ReSSe in P-3m1 by PBE+D3(BJ) (remark: without LO-TO splitting) → highest optical phonon frequency at Γ 377 cm^-1
AlGaO$_3$ in R-3 by r²SCAN (remark: doubtful: it includes the strain energy of another functional's geometry) → formation energy -2.73 eV/atom
PdAg3Cu2Sn2 in Pm by PBE → D(E) averaged from about 0.2 eV below to about 0.2 eV above E$_F$ 0.305 states/eV per atom
HgPbS$_2$ in P4/mmm by PBE+D3(BJ) (remark: doubtful: it includes the strain energy of another functional's geometry) → formation energy -0.38 eV/atom
LiPd2As in Fm-3m by PW91+SOC → D(E) averaged from about 0.2 eV below to about 0.2 eV above E$_F$ 0.517 states/eV per atom, mean Fermi velocity ⟨v$_F$⟩ 5.225 10⁵ m/s
Mo$_2$NbSe$_8$W in P3m1, (0001) biaxial strain, ε$_∥$ = -3%, ε$_⊥$ = 0 by PBE+D3(BJ) → ⟨d$_{NN}$⟩ 2.527 Å, shortest W nearest-neighbour distance 2.523 Å, d$_{max}$ from W to its first coordination shell 2.523 Å
BaGeNi$_2$Sn in I4mm, +1% uniaxial deformation along [110] by PBE → mean atomic volume 22.3 Å³/atom
CGe$_2$Si in P3m1, P = 1 GPa by rev-vdW-DF2 → mean atomic volume 16.2 Å³/atom
KNaCr2F8 in Immm by PBE → net magnetic moment μ 0.50 μB/atom
TaVO5 in I4mm by PW91 (remark: doubtful: it includes the strain energy of another functional's geometry) → formation energy -2.41 eV/atom
bcc Mo by PBEsol → elastic stiffness coefficient c$_{44}$ 109.8 GPa, melting point 2796 K, Poisson's ratio (Hill) 0.301, longitudinal sound velocity v$_l$ (polycrystalline) 6.599 km s⁻¹, polycrystalline transverse sound velocity 3.523 km s⁻¹, elastic Debye temperature θ$_D$ 471.3 K; vs lab value: C44 = 110 GPa (single crystal, 293 K, ultrasonic), melting point = 2895 K (metal fibre), Poisson's ratio = 0.32, longitudinal speed of sound = 6.25 km/s (polycrystal, 295 K), transverse speed of sound = 3.35 km/s (polycrystal, 295 K), Debye temperature = 379 K (calorimetric)
In3GaSe4 in P3m1 by PBEsol+D3(BJ) (remark: doubtful: it includes the strain energy of another functional's geometry) → formation energy -0.43 eV/atom